Task: estimate the r²SCAN+rVV10 result for Hg1 In4 Se1 Te2 (P2/m, #10).
Answer: elongation of the equilibrium morphology 1, equilibrium crystal shape (ECS) flatness 1.011, average surface energy of the equilibrium crystal shape 0.43 J/m², formation energy of a 5 nm nanoparticle -0.245 eV/atom and sphericity of the Wulff shape 0.92

Q: What does r2SCAN give for Si2 Ti1 Zr2 (P4/mbm, #127)?
A: The theoretical VBM–CBM gap is 0.00 eV.

Q: What does r2SCAN give for Nb5Al (Cmmm)?
A: The elongation of the equilibrium morphology is 1, the equilibrium crystal shape (ECS) flatness is 1.06, the relative area of the most exposed facet family in the Wulff construction is 33 %, the average surface energy of the equilibrium crystal shape is 2.26 J/m², the formation energy of a 5 nm nanoparticle is 0.183 eV/atom and the sphericity of the Wulff shape is 0.95.

Q: What does r²SCAN+rVV10 give for Al1 In2 N3 (I-4m2, #119)?
A: The formation enthalpy is -0.59 eV/atom.

Task: estimate the r2SCAN result for BiCd2SbO6 (R3).
Answer: magnetic moment 0.00 μB per atom

Task: estimate the r2SCAN result for Mg1 Si1 Sr1 (Pnma, #62).
Answer: mean atomic volume 25.3 A^3/atom

Task: estimate the RPBE result for wurtz-stannite Cu2MgSiSe4 (compare: mixture).
Answer: volume calculated with the RPBE functional 23.42 A^3/atom and formation energy computed using the RPBE functional -0.492 eV/atom
As measured, it has a volume of 21.98 Å³/atom (293 K, diffraction).

Task: estimate the r²SCAN+rVV10 result for the (112) surface of Mg2Cd2Te3Se (P-4m2).
Answer: surface formation energy 0.54 J/m²

Task: estimate the r2SCAN result for C1 Ca1 Cs1 F1 O3 (P-62m, #189).
Answer: modulus of elasticity in shear 28 GPa and elastic modulus (E) 72 GPa

Task: estimate the PBEsol result for C3 Ti5 Zr1 (C2/m, #12).
Answer: mean atomic volume 13.5 A^3/atom

Task: estimate the r²SCAN+U result for Ni15 O32 Pd1 Si8 (C2/m, #12) (remark: the magnetic order is undecided).
Answer: magnetic moment 0.07 μB per atom

Q: What does r2SCAN give for Co3 Ni4 Zr2 (Fmmm, #69) (remark: the magnetic order is undecided)?
A: The largest local moment is 1.68 μB, the magnetization is 0.44 T, the absolute DOS spin polarization at EF is 24 % and the ferromagnetic stabilization energy relative to the lowest competing magnetic order is 2 meV per magnetic atom.

Task: estimate the HSE06 result for chalcopyrite CuGaTe2.
Answer: theoretical direct gap Eg^dir 1.39 eV
Experiment gives CuGaTe2 (I-42d) a band gap of 1.23 eV (chalcopyrite).

Q: What does r2SCAN give for the (01-15) surface of Li2Cu3Zn (R-3m)?
A: The surface formation energy is 1.22 J/m².

Q: What does r2SCAN give for Bi1 Cu1 Te2 (Pnma, #62)?
A: The mean atomic volume is 30.4 A^3/atom.

Q: What does r²SCAN+U give for the (01-18) surface of SrNi4O8 (R-3m)?
A: The surface formation energy is 0.89 J/m².

Task: estimate the r2SCAN result for Cu2 S3 Tl2 (Pnma, #62).
Answer: magnetic moment 0.00 μB per atom

Q: What does r²SCAN+rVV10 give for Cs1 La1 Mg1 Te3 (Cmcm, #63)?
A: The mean atomic volume is 39.8 A^3/atom.

Q: What does r²SCAN+rVV10 give for S3 Sc4 (Cmmm, #65)?
A: The formation enthalpy is -1.84 eV/atom.

Q: What does DD-RSH-CAM with spin-orbit coupling give for La2Sn2O7 pyrochlore?
A: The theoretical DD-RSH-CAM direct–fundamental gap difference Eg,dir − Eg is 0.00 eV.

Q: What does r2SCAN give for Ir1 Ni3 Sc4 (Im-3m, #229)?
A: The formation enthalpy is -0.64 eV/atom.

Task: estimate the r2SCAN result for Ba2 Cu1 Pd1 (Pmmn, #59).
Answer: mass per unit volume 5.83 g/cm3, energy above the lowest-energy combination of other phases 36 meV atom⁻¹, cohesive energy 3.32 eV/atom and density of states at the Fermi level 0.70 per eV per atom

Q: What does r2SCAN give for NaAu4In2 (I4/mmm)?
A: The mass per unit volume is 12.08 g/cm3, the energy above the lowest-energy combination of other phases is 57 meV atom⁻¹, the cohesive energy is 3.06 eV/atom and the density of states at the Fermi level is 0.31 per eV per atom.

Task: estimate the HSE06 result for Sm3AuO6 (P-1) (remark: 4f levels left out).
Answer: theoretical VBM–CBM gap 3.49 eV

Q: What does r2SCAN give for Fe6 Sn6 Zr1 (P6/mmm, #191)?
A: The largest local moment is 2.71 μB, the magnetization is 0.00 T, the absolute DOS spin polarization at EF is 0.00 % and the ferromagnetic stabilization energy relative to the lowest competing magnetic order is -8 meV per magnetic atom.

Task: estimate the HSE06 result for KNdO2 (R-3m) (remark: 4f moments left out).
Answer: magnetic moment 0.00 μB per atom

Q: What does the study of adsorption in HSE06+D4 (starting from r²SCAN+rVV10's structures) give for the (0001) surface of Ba1 P2 Sn2 (R-3m, #166) (remark: at this coverage)?
A: The E_ads(H) from HSE06+D4 is 0.93 eV.

Q: What does r²SCAN+D4 give for As3Se4 (R-3m)?
A: The magnetic moment is 0.00 μB per atom.

Task: estimate the r²SCAN+rVV10 result for the (105) surface of SrBe2As2 (I4/mmm).
Answer: surface formation energy 0.74 J/m²

Q: What does r2SCAN give for O2 Sm2 Te1 (I4/mmm, #139)?
A: The mean atomic volume is 20.4 A^3/atom.
Measurements on it find a volume of 20.23 Å³/atom (diffraction).

Q: What does r2SCAN give for the (100) surface of Cu2 In2 S5 Zn1 (Cm, #8) (remark: may be polar)?
A: The surface formation energy is 0.68 J/m².

Q: What does r2SCAN give for Mg7Sn (P-6m2)?
A: The elongation of the equilibrium morphology is 1, the equilibrium crystal shape (ECS) flatness is 1.06, the relative area of the most exposed facet family in the Wulff construction is 38 %, the average surface energy of the equilibrium crystal shape is 0.62 J/m², the formation energy of a 5 nm nanoparticle is 0.070 eV/atom and the sphericity of the Wulff shape is 0.92.